PdSb2 (Pa-3): calculated and measured properties

### Superconducting temperature
| source | value | notes |
|---|---|---|
| PBEsol + spin-orbit coupling | 0 K | calculated |
| DFT (r2SCAN) | 0 K | calculated |
| anisotropic Eliashberg theory in r2SCAN | 0 K | calculated |
| anisotropic Eliashberg theory in PBEsol | 0 K | calculated |
| isotropic Eliashberg theory in r2SCAN | 0 K | calculated |
| isotropic Eliashberg theory in PBEsol | 0 K | calculated |
| measured | 1.25 K | - |

### Lattice constant a
| source | value | notes |
|---|---|---|
| DFT-PBE | 6.562 Å | calculated |
| DFT (LDA) | 6.416 Å | calculated |
| DFT-PBEsol | 6.461 Å | calculated |
| measured | 6.45 Å | C2 (pyrite type), diffraction |
| measured | 6.459 Å | pyrite |

### Density
| source | value | notes |
|---|---|---|
| r2SCAN+rVV10 | 8.48 g/cm³ | calculated |
| DFT-PBEsol | 8.616 g/cm³ | calculated |
| DFT (LDA) | 8.802 g/cm³ | calculated |
| DFT (r2SCAN) | 8.37 g/cm³ | calculated |
| DFT-PBE | 8.224 g/cm³ | calculated |
| measured | 8.625 g/cm³ | pyrite, 298 K |

### Volume
| source | value | notes |
|---|---|---|
| DFT (LDA) | 22.01 Å³/atom | calculated |
| CHGNet 0.3.0 (machine-learned potential) | 23.61 Å³/atom | calculated |
| optB88-vdW | 23.75 Å³/atom | calculated |
| PET-OMAD-S (machine-learned potential) | 22.53 Å³/atom | calculated |
| DFT-PBEsol | 22.48 Å³/atom | calculated |
| DFT-PBE | 23.55 Å³/atom | calculated |
| r2SCAN+rVV10 | 22.84 Å³/atom | calculated |
| SevenNet-0 (machine-learned potential) | 23.68 Å³/atom | calculated |
| PET-MAD-S 1.6 (machine-learned potential) | 23.25 Å³/atom | calculated |
| SevenNet-l3i5 (machine-learned potential) | 23.62 Å³/atom | calculated |
| DFT (r2SCAN) | 23.15 Å³/atom | calculated |
| PET-OMat-S (machine-learned potential) | 23.63 Å³/atom | calculated |
| MACE-MPA-0 (machine-learned potential) | 23.62 Å³/atom | calculated |
| measured | 22.45 Å³/atom | diffraction |
| measured | 22.51 Å³/atom | diffraction |

### Resistivity at 300 K
| source | value | notes |
|---|---|---|
| DFT (r2SCAN) | 35 μΩ cm | calculated |
| PBEsol + spin-orbit coupling | 37 μΩ cm | calculated |
| measured | 75.9 μΩ cm | pyrite-type cubic, single crystal, 300 K, four-probe resistivity |

### Band gap
| source | value | notes |
|---|---|---|
| PW91 | 0.00 eV | calculated |
| DFT-PBE | 0.00 eV | calculated |
| DFT-PBEsol | 0.00 eV | calculated |
| optB88-vdW | 0.00 eV | calculated |
| rSCAN | 0.00 eV | calculated |
| LDA (VWN) | 0.00 eV | calculated |
| WC | 0.00 eV | calculated |
| DFT (r2SCAN) | 0.00 eV | calculated |
| r2SCAN+rVV10 | 0.00 eV | calculated |
| vdW-DF-C09 | 0.00 eV | calculated |
| AM05 | 0.00 eV | calculated |
| hybrid DFT (HSE06) | 0.00 eV | calculated |
| rev-vdW-DF2 | 0.00 eV | calculated |
| DFT (LDA) | 0.00 eV | calculated |
| measured | 0 eV | a metal, no gap |